{"compound": "ZrVSn", "space_group": "P4/nmm", "method": "DFT-r2SCAN", "resistivity times mean free path, ρλ (along c) [10⁻¹⁶ Ω m²]": 32.66}
{"compound": "SnPbBe2SeTe3", "space_group": "No. 6", "method": "r2SCAN50+SOC", "calculated smallest direct gap [eV]": 3.017}
{"compound": "4H-SiC", "system": "+0.5% (10-10) biaxial strain", "lab value": "unstrained SiC (cubic, F-43m): smallest direct gap = 6.0 eV (300 K)", "method": "DFT-HSE06", "calculated smallest direct gap [eV]": 4.374}
{"compound": "KGeO6I", "space_group": "No. 149", "system": "[1-100] axis strained uniaxially by +2.4%", "method": "DFT-r2SCAN", "volume [Å³ per atom]": 14.8}
{"compound": "ordered WSi0.5Ge0.5", "space_group": "No. 65", "method": "r2SCAN-L", "formation energy [eV per atom]": 0.46}
{"compound": "zirconium molybdenum carbide (ZrMo2C)", "space_group": "No. 194", "method": "PET-OMat-S (machine-learned potential)", "lowest optical phonon at the zone centre (negative if imaginary) [cm⁻¹]": 21.78}
{"compound": "ordered AlP0.5Sb0.5", "space_group": "No. 160", "system": "at 3 GPa", "method": "MS-B86bl", "calculated band gap [eV]": 0.67}
{"compound": "lanthanum copper carbide (LaCuC2)", "space_group": "No. 38", "method": "DFT-PBEsol", "lowest optical phonon at the zone centre (negative if imaginary) [cm⁻¹]": -200.8}
{"compound": "TiO2", "space_group": "Pna21", "system": "-1% uniaxial strain along [010]", "method": "DFT-PBEsol", "energy relative to the unstrained cell [meV/atom]": 0.263, "uniaxial stress, positive in tension [GPa]": -0.344}
{"compound": "AgCNS", "space_group": "No. 160", "system": "[1-100] axis strained uniaxially by +0.5%", "lab value": "AgCNS (C2/c): band gap = 3.4 eV (powder, nanostructure, diffuse reflectance)", "method": "HLE17", "calculated band gap [eV]": 3.76}
{"compound": "Pb3STe2", "space_group": "No. 12", "method": "DFT-PBEsol", "volume [Å³ per atom]": 30.6}
{"compound": "intermetallic VAl", "space_group": "No. 11", "method": "PBEsol+DMFT", "largest lasting moment of a d shell in the paramagnet [μB]": 0.288, "largest instantaneous moment of a d shell [μB]": 1.905, "mass enhancement of the quasiparticles": 1.337}
{"compound": "HfZr2TiN2", "space_group": "Pm", "method": "r2SCAN+SOC", "calculated band gap [eV]": 0.00}
{"compound": "calcium zinc oxide (CaZn7O8)", "space_group": "No. 156", "system": "+2.25% (10-10) biaxial strain", "method": "SevenNet-l3i5 (machine-learned potential)", "volume [Å³ per atom]": 13.2}
{"compound": "Mg2Zn2SnGeO8", "space_group": "No. 12", "method": "r2SCAN+D3(BJ)", "remark": "doubtful: it includes the strain energy of another functional's geometry", "energy of mixing from MgZnSnO4 and MgZnGeO4 in the Imma structure [meV/atom]": 10.30}
{"compound": "beryllium zinc sulfide (BeZnS2)", "space_group": "No. 115", "method": "PBEsol on HSE06 bands with spin–orbit coupling", "remark": "doubtful", "hole mobility at 300 K (in the basal plane) [cm²/(V s)]": 77.58, "hole mobility at 300 K (along c) [cm²/(V s)]": 79.19, "hole mobility at 300 K (in the strained plane, on average) [cm²/(V s)]": 77.58, "hole mobility at 300 K (normal to the strained plane) [cm²/(V s)]": 79.19}